Computed values

We ran HSE06+D3(BJ) on C₅FeO₅ (C2/c) and found that its calculated band-gap energy is 4.86 eV.

When NaTlBr₂Cl₂ (Cm) is calculated with B1WC, the calculated band-gap energy is 2.86 eV.

We ran r2SCAN meta-GGA on Cu₅In₂Sn (I4/mmm) (lattice parameters set to Ag₅In₂Sn values) and found that its calculated band-gap energy is 0.00 eV.

We ran B3PW91 on LuBiSi2O7 (C2) and found that its calculated band-gap energy is 5.13 eV.

We ran HSE06 hybrid DFT on MgLi2SiS4 (P1) and found that its calculated band-gap energy is 3.39 eV.

We ran HSE06 hybrid DFT on Na3ScCl6 (R-3) and found that its calculated band-gap energy is 5.82 eV.

We ran r2SCAN meta-GGA on Rb₂NaNbO₄ (I4̄2m) and found that its calculated band-gap energy is 3.75 eV.

We ran GLLB-SC on AlGa₂N₃ (Cmc2₁) (uniaxial strain ε = -3% along [001]) and found that its calculated band-gap energy is 4.28 eV. Experimentally, AlGa2N3 (alloy, P63mc) has a band gap of 4.09 eV (film, photoluminescence peak).

When MgH₁₂TeO₉ (R3) is calculated with evGW0@r2SCAN, the calculated band-gap energy is 7.09 eV.

We ran HSE06 hybrid DFT on Ti₃Hf₃C₄ (P3m1) and found that its calculated band-gap energy is 0.00 eV.

We ran B3PW91 on UO2Br (Cmcm) (+2.4% uniaxial strain along [100], other dimensions held) (remark: doubtful) and found that its calculated band-gap energy is 2.54 eV.

When Hf₃TiO₈ (I4̄2m) is calculated with HSE06 hybrid DFT, the calculated band-gap energy is 5.24 eV.

When LaSmRh₄Si₄ (Cmmm) (ε_biax = +0.5% in the (010) plane) is calculated with PBEsol+DMFT (remark: 4f levels left out), the calculated band-gap energy is 0.00 eV.

When C₃₀H₃₆Br₂N₂O₄ (P1̄) (under 1.5 GPa) is calculated with HISS, the calculated band-gap energy is 2.18 eV.

We ran DD-r2SCANH on GeSe2 (I-42d) and found that its calculated band-gap energy is 2.94 eV. In experiments on GeSe2 (amorphous), the optical gap is 2.2 eV (optical absorption).

We ran HSE06 hybrid DFT on In₂AlGaP₂As₂ (Ima2) and found that its calculated band-gap energy is 1.43 eV.